Simulation summary

DFT-r2SCAN gives monoclinic AgF2 (space group P2_1/c) (-0.5% (001) biaxial strain) (remark: without LO-TO splitting) a highest Γ-point phonon frequency of 475 1/cm.
PBEsol+DMFT gives tetragonal FeLaMnSn2 (space group I-4m2) (remark: not the ground state) a maximum dynamically screened moment of a d shell in the paramagnetic state of 3.568 Bohr magnetons and a largest instantaneous d-shell magnetic moment of 3.703 Bohr magnetons.
DFT-HSE06 predicts that rhombohedral CoNb2Ru3 (space group R-3m) (using the Nb2Fe3Co cell parameters) (remark: doubtful: a control may not isolate what it is meant to, or may not be quite as described) has a softest optical mode frequency at q = 0 (negative if unstable) of -163.0 1/cm.
rVV10 gives monoclinic HfSe2SnTe2 (space group C2/m) (remark: without LO-TO splitting) a highest Γ-point phonon frequency of 180 1/cm.
DFT (LDA) gives tetragonal CuRu2 (space group I4/mmm) an electronic DOS in a window of about ±0.2 eV centered on the Fermi energy of 0.743 states/eV per atom and an avg. Fermi velocity vF of 4.976 10⁵ m/s.
PBEsol+U predicts that SbVO4 (space group C2) has an average volume per atom of 16.2 Å^3/atom.
AM05 predicts that Lu2TeH4 (space group R-3m) has an average volume per atom of 12.3 Å^3/atom.
DFT-r2SCAN predicts that cubic AuWZr2 (space group Fm-3m) has a ΔHf of -0.15 eV/atom.
mBEEF gives PbSi5C6 (space group P31m) an average volume per atom of 11.3 Å^3/atom.
PET-OMat-S (machine-learned potential) predicts that tetragonal Fe2WZr (space group P4/mmm) has a softest optical mode frequency at q = 0 (negative if unstable) of 99.45 1/cm.
DFT-r2SCAN gives monoclinic Ga2InN5Sc2 (space group C2/m) (remark: doubtful) a harmonic average of the effective mass of holes over crystal directions of 0.536 m_e.
SevenNet-0 (machine-learned potential) predicts that cubic Ba2MgO6Sb (space group Fm-3m) has a softest optical mode frequency at q = 0 (negative if unstable) of 98.80 1/cm.
BEEF-vdW predicts that tetragonal AgCu4Rh (space group P4/mmm) has an electronic DOS in a window of about ±0.2 eV centered on the Fermi energy of 0.721 states/eV per atom.
PET-OMAD-S (machine-learned potential) gives Ba2AgO2F (space group R-3m) a VRH shear modulus G of 13.44 GPa, a polycrystalline Young's modulus (Hill) of 36.95 GPa, an elastic tensor component C11 of 75.40 GPa, an elastic tensor component C12 of 46.90 GPa, an elastic tensor component C13 of 36.15 GPa and an elastic tensor component C33 of 59.98 GPa.
DFT-r2SCAN gives tetragonal Mg2N2Zn (space group I4/mmm) (-1% [100] uniaxial strain) a calculated energy band gap of 0.59 eV.
DFT-PBEsol predicts that hexagonal Ni5Pt (space group P-6m2) (+0.75% (0001) biaxial strain) has an average volume per atom of 11.6 Å^3/atom.
DFT-PBEsol gives Ag2ThAu2Se4 (space group C2/m) a softest optical mode frequency at q = 0 (negative if unstable) of 33.43 1/cm.
DFT-PBEsol predicts that Al2BP2As (space group P3m1) has a conduction-band effective mass of 0.34 m_e.
DFT-PBEsol gives trigonal Al2Ge2La (space group P-3m1) a softest optical mode frequency at q = 0 (negative if unstable) of 99.70 1/cm.
HLE16 predicts that cubic AgAsSr2 (space group Fm-3m) has a linear birefringence (e-ray index minus o-ray index) of 0.000.
DFT (LDA) predicts that monoclinic Mg3OSSe (space group Cc) (remark: doubtful: it includes the strain energy of another functional's geometry) has a ΔHf of -1.78 eV/atom.
DFT-PBEsol gives orthorhombic GaN4ScY2 (space group Cmmm) a harmonic average of the effective mass of holes over crystal directions of 0.297 m_e, a VRH shear modulus G of 103.9 GPa, a polycrystalline Young's modulus (Hill) of 259.9 GPa, an isotropic Poisson ratio (VRH) of 0.250 and a longitudinal wave velocity of the polycrystalline aggregate of 7.392 km/s.
HLE16 gives LiBaSF (space group P4/nmm) (remark: doubtful) a harmonic average of the effective mass of holes over crystal directions of 1.670 m_e.
rVV10 predicts that monoclinic CNb2P2 (space group C2/m) (remark: without LO-TO splitting) has a highest Γ-point phonon frequency of 594 1/cm.
DFT-PBEsol gives cubic Lu2PdPt (space group Fm-3m) a K0 of 125 GPa.
DFT-r2SCAN gives GaB2NP2 (space group P3m1) a conduction-band effective mass of 0.24 m_e.
HISS predicts that trigonal Hf2PtS6 (space group P-3m1) has a calculated minimum vertical band gap of 2.628 eV.
vdW-DF3-opt1 gives ZrNi2Sn (space group P63/mmc) an average volume per atom of 15.5 Å^3/atom. In the lab, ZrNi2Sn (Fm-3m) shows a volume of 15.38 Å³/atom (diffraction).
DFT-r2SCAN predicts that triclinic Ge3N4O2Si (space group P1) has a maximum phonon frequency at Γ (simulation cell) of 1004 1/cm and a formation energy referenced to the Cmc21 phases of Si2N2O and Ge2N2O of 1.733 meV per atom.
MACE-MPA-0 (machine-learned potential) predicts that tetragonal Ag2I4Te (space group I4/m) (+0.8% (100) biaxial strain) (remark: without LO-TO splitting) has a highest Γ-point phonon frequency of 130 1/cm.
PET-MAD-S 1.6 (machine-learned potential) gives monoclinic Br4InNaTl2 (space group P2/m) a ΔHf of -1.20 eV/atom.
BEEF-vdW gives RbKCd2As2 (space group P-3m1) a softest optical mode frequency at q = 0 (negative if unstable) of 34.93 1/cm.